DFT results

C4H3BrO4 [P-1]
functional: r2SCAN+rVV10
volume: 11.4 Å³/atom
measured: volume = 12.33 Å³/atom (299 K, diffraction)

IrMg4Ni [P4/mmm]
functional: r2SCAN
volume: 16.6 Å³/atom

AlRhTi [P-62m]
functional: r2SCAN
volume: 15.0 Å³/atom

CoCs6O5Zn [Cm]
functional: r2SCAN+U+rVV10
volume: 24.9 Å³/atom

Ac3LiO9Ru2 [P-3m1]
functional: r2SCAN
volume: 12.6 Å³/atom

FrPtTeO6 [P312]
functional: r2SCAN
volume: 18.4 Å³/atom

Au2CaPd5 [I4/mmm]
functional: r2SCAN
volume: 16.4 Å³/atom

Ca3Ga2As4 [Pnnm]
functional: r2SCAN
volume: 23.9 Å³/atom